Formula & Symmetry & Case & Theory & Remark & Result & lab value \\
\hline
LiScS2 & P3m1 & neutral S vacancy (site 1 of 6), 36-atom cell, from the pure elements & GGA-PBEsol & doubtful: it includes the strain energy of another functional's geometry & formation energy 3.02 eV & - \\
GaTaC2 & R3m & (11-20) face, 6.9 Å film & PBE0@PBE & - & conduction band minimum below the vacuum level 2.94 eV & - \\
GaAl3O6 & R-3 & (11-20) face, 7.3 Å film & PBE0@PBE & - & theoretical band gap 5.57 eV & GaAl3O6 (alloy, R-3c): band gap = 7.88 eV (film, XPS energy-loss onset) \\
Ag2BrI & R3m & (11-20) face, 6.7 Å film & GGA-PBE & - & conduction band minimum below the vacuum level 3.76 eV & - \\
W2Te3S & - & sheet & GGA-PBE & - & heat of formation -0.22 eV atom⁻¹ & - \\
CsCl-type MnV & - & - & GGA-PBEsol & - & a-axis length 2.837 Å; D_calc 7.698 g cm⁻³; mean nearest-neighbour distance 2.457 Å; shortest interatomic contact 2.457 Å & a = 2.9 Å (diffraction) \\
GeAsSe & Pnna & sheet, 2 layers & PBE+D3(BJ) & - & energy of cleavage 0.38 J/m² & - \\
FeCoNi2B2 & Fmm2 & - & DFT-LDA & doubtful: it includes the strain energy of another functional's geometry & heat of formation -0.30 eV atom⁻¹ & - \\